Computed values

A sheet of Sc2SeS2 was studied in PBE (remark: doubtful), where its electron affinity equals 5.1 eV. the marcasite-type FeSe₂(100) surface (film thickness 9.4 Å) was studied in PBE (remark: doubtful: it includes the strain energy of another functional's geometry), where its surface energy equals 1.7 J/m². Within PBEsol, tetragonal In₃P₂Sb [I4̄m2] is found to have an energy of formation of -0.1 eV per atom. cubic Cs₂MoTlF₆ [Fm3̄m] was studied in PET-OMat-S (machine-learned potential), where its volume equals 22 Å³ per atom. In experiments on it, the volume is 20.72 Å³/atom (diffraction). spinel Ge₃N₄ was studied in r²SCAN, where its volume equals 10 Å³ per atom. Within PBE, the δ′-Ti₂N(001) surface [I4₁/amd] (film thickness 4.4 Å) is found to have a work function of 3.3 eV. orthorhombic ordered Hf₀.₇₅Ti₀.₂₅O₂ [Fmm2] was studied in HSE06, where its computed band gap equals 5.1 eV. The (010) surface of CoCuSi2 [Pmc21] (11.3 Å film) was studied in WC, where its work function equals 3.9 eV. The (100) surface of CoNiSi4 [C2/m] (18.5 Å film) was studied in PBEsol, where its density of states within about 0.2 eV of the Fermi level equals 0.196 states/eV per atom. orthorhombic In₂GaAl₂Sb₅ [Imm2] was studied in PBE, where its shear modulus (Hill average) equals 24.52 GPa, its Young's modulus (Hill average) equals 61.67 GPa, its Poisson's ratio (Hill average) equals 0.257, its Vickers hardness (empirical estimate) equals 3.703 GPa, its longitudinal speed of sound in a polycrystal equals 3.910 km/s and its transverse speed of sound in a polycrystal equals 2.235 km/s. A (001) film of Ru2Al3 (about 7 Å thick, with Cu for the outermost Al) was studied in r²SCAN, where its work function equals 4.7 eV. the hexagonal ordered Ta₀.₅Nb₀.₅C(112̄0) surface [P6̄m2] (film thickness 5.6 Å) was studied in PBE, where its work function equals 4.0 eV. Within LDA, the monoclinic ordered Ge₀.₈Si₀.₂(100) surface [C2/m] (17.1 Å thick hydrogen-passivated film) (remark: doubtful: the cell's symmetry or starting geometry may have kept it from a lower structure) is found to have a surface energy relative to the bulk and H2 molecules of 0.340 J/m². A neutral calcium-site vacancy (VCa) in a sheet of CaH₂O₂ (35 atoms/cell) was studied in PBE, where its net spin moment of the cell equals 2 μB and its largest spin moment on one atom equals 0.243 μB. InGaAlAs3 [Imm2] was studied in HSEsol, where its computed smallest direct gap equals 1.242 eV. Within PBE, trigonal Pt₃AuBi₂Sn₂ [P3m1] is found to have an energy of formation of -0.3 eV per atom. Within optB88-vdW, Hf2ZrTiTe8 [P2/m] (remark: doubtful: the average over energy may be far from the value at the Fermi level itself, and can even change the other way) is found to have a density of states within about 0.4 eV of the Fermi level of 0.334 states/eV per atom. A selenium-for-phosphorus substitution (SeP) in orthorhombic Na₂CuP [Cmcm] (site fraction 1/8) was studied in PBEsol, where its computed gap between filled and empty levels equals 0.000 eV. The (110) surface of B2 HfCo [Pm-3m] (6.6 Å film) was studied in PBEsol (remark: not the ground state), where its surface energy equals 1.9 J/m². Pt2Ag2MgPb [Imm2] was studied in LDA, where its volume equals 18 Å³ per atom. the wurtzite AlN(101̄0) surface [P6₃mc] (film thickness 8.1 Å) was studied in PBEsol, where its mean distance to the nearest neighbour equals 1.824 Å, its distance between the film's outermost nuclei equals 6.205 Å and its shortest distance between two atoms equals 1.770 Å. Within revPBE, the orthorhombic TiVSi₄(110) surface [F222] (film thickness 4.1 Å) is found to have a density of states within about 0.2 eV of the Fermi level of 0.699 states/eV per atom. Within PBE, cubic ordered Al₀.₂₅In₀.₇₅P [P4̄3m] is found to have a density of 4.133 g/cm³, a mean distance to the nearest neighbour of 2.470 Å, a lattice constant a of 5.838 Å, a mean distance from Al to its 4 nearest neighbours of 2.410 Å and a mean distance from In to its 4 nearest neighbours of 2.570 Å. monoclinic CaCdSi₂O₆ [C2/c] was studied in mBJ, where its computed band gap equals 5.9 eV.